Simulation summary

- B2 InPd, +3% biaxial strain parallel to (001): WC (remark: without LO-TO splitting) highest phonon wavenumber at q = 0 (without LO–TO splitting) 143 cm^-1
- NiPtSi (space group F-43m, #216), under an applied pressure of 5 GPa: DFT-LDA (remark: without LO-TO splitting) highest phonon wavenumber at q = 0 (without LO–TO splitting) 301 cm^-1
- Al2Pb (space group Fm-3m, #225): r2SCAN meta-GGA (remark: without LO-TO splitting) highest phonon wavenumber at q = 0 (without LO–TO splitting) 155 cm^-1
- NbTe4W (space group P-6m2, #187): optB88-vdW (remark: without LO-TO splitting) highest phonon wavenumber at q = 0 (without LO–TO splitting) 242 cm^-1
- tetragonal barium titanate (space group P4mm, #99), under uniaxial strain of +1.6% in the [001] direction: DFT (PBE) (remark: without LO-TO splitting) highest phonon wavenumber at q = 0 (without LO–TO splitting) 594 cm^-1 [observed: unstrained BaTiO3 (P4mm): highest zone-centre phonon 519 cm⁻¹ (polycrystal, Raman)]
- ordered Sn0.75Si0.25O2 (space group R-3, #148): SevenNet-0 (machine-learned potential) (remark: without LO-TO splitting) highest phonon wavenumber at q = 0 (without LO–TO splitting) 700 cm^-1
- ordered CdS0.5Se0.5 (space group P3m1, #156), +3% biaxial (11-20) strain at constant perpendicular cell length: MACE-MPA-0 (machine-learned potential) (remark: without LO-TO splitting) highest phonon wavenumber at q = 0 (without LO–TO splitting) 217 cm^-1
- SiGe (space group P21/m), +2% biaxial strain in the (001) plane, other dimensions held: MACE-MPA-0 (machine-learned potential) (remark: without LO-TO splitting) highest phonon wavenumber at q = 0 (without LO–TO splitting) 391 cm^-1 [observed: Si0.5Ge0.5 (diamond-type random alloy, Fd-3m): highest zone-centre phonon 490 cm⁻¹ (film, 300 K, Raman scattering)]
- In3Pb (space group Cmmm, #65), lattice fixed to that of In3Ga: PET-OMAD-S (machine-learned potential) (remark: doubtful: it relaxed to a cell whose proportions differ from the given one's by over 8%; without LO-TO splitting) highest phonon wavenumber at q = 0 (without LO–TO splitting) 136 cm^-1
- Cs4AsF (space group R-3m): SevenNet-0 (machine-learned potential) (remark: doubtful: it relaxed to a cell whose proportions differ from the given one's by over 8%; without LO-TO splitting) highest phonon wavenumber at q = 0 (without LO–TO splitting) 236 cm^-1
- indium phosphide (InP), +0.5% biaxial strain parallel to (001): Vashishta (force field) (remark: without LO-TO splitting) highest phonon wavenumber at q = 0 (without LO–TO splitting) 317 cm^-1 [observed: unstrained InP (zincblende, F-43m): highest zone-centre phonon 308.2 cm⁻¹ (4.2 K, quoted from earlier work)]
- Au3CuSn2 (space group Immm): PET-OMAD-S (machine-learned potential) (remark: without LO-TO splitting) highest phonon wavenumber at q = 0 (without LO–TO splitting) 154 cm^-1
- AuCu3Sb4 (space group P2/m): PET-OMAD-S (machine-learned potential) (remark: without LO-TO splitting) highest phonon wavenumber at q = 0 (without LO–TO splitting) 223 cm^-1
- ordered ZnS0.5Te0.5 (space group P3m1, #156), -2.25% biaxial strain parallel to (11-20): r2SCAN meta-GGA (remark: without LO-TO splitting) highest phonon wavenumber at q = 0 (without LO–TO splitting) 316 cm^-1
- ordered Ga0.5Sc0.5N (space group P3m1, #156), lattice fixed to that of GaAlN2: DFT (PBE) (remark: without LO-TO splitting) highest phonon wavenumber at q = 0 (without LO–TO splitting) 739 cm^-1
- titanium nitride (TiN): RPBE (remark: without LO-TO splitting) highest phonon wavenumber at q = 0 (without LO–TO splitting) 487 cm^-1
- CuAl (space group Pm-3m): DFT (PBE) (remark: without LO-TO splitting) highest phonon wavenumber at q = 0 (without LO–TO splitting) 239 cm^-1
- delafossite copper indium oxide (space group R-3m, #166): PET-OMat-S (machine-learned potential) (remark: without LO-TO splitting) highest phonon wavenumber at q = 0 (without LO–TO splitting) 626 cm^-1 [observed: highest zone-centre phonon 678 cm⁻¹ (3-layer polytype, powder, Raman)]
- ordered In0.2Ga0.8N (space group R3m, #160): SevenNet-0 (machine-learned potential) (remark: without LO-TO splitting) highest phonon wavenumber at q = 0 (without LO–TO splitting) 663 cm^-1
- ordered Zn0.5Hg0.5S (space group P3m1, #156), lattice fixed to that of CdHgS2: PET-OMat-S (machine-learned potential) (remark: without LO-TO splitting) highest phonon wavenumber at q = 0 (without LO–TO splitting) 258 cm^-1
- AlBaHSi (space group P3m1, #156): PET-MAD-S 1.6 (machine-learned potential) (remark: without LO-TO splitting) highest phonon wavenumber at q = 0 (without LO–TO splitting) 1294 cm^-1
- K2ClBr (space group R-3m): PET-OMat-S (machine-learned potential) (remark: without LO-TO splitting) highest phonon wavenumber at q = 0 (without LO–TO splitting) 139 cm^-1
- Ba2CuSe6W (space group I4/m, #87): PET-OMat-S (machine-learned potential) (remark: without LO-TO splitting) highest phonon wavenumber at q = 0 (without LO–TO splitting) 220 cm^-1
- ZnGeN2 (space group P3m1), +2.4% uniaxial strain along [11-20]: DFT-LDA (remark: without LO-TO splitting) highest phonon wavenumber at q = 0 (without LO–TO splitting) 775 cm^-1 [observed: unstrained ZnGeN2 (Pna21): highest zone-centre phonon 785.9 cm⁻¹ (single crystal, polarized micro-Raman)]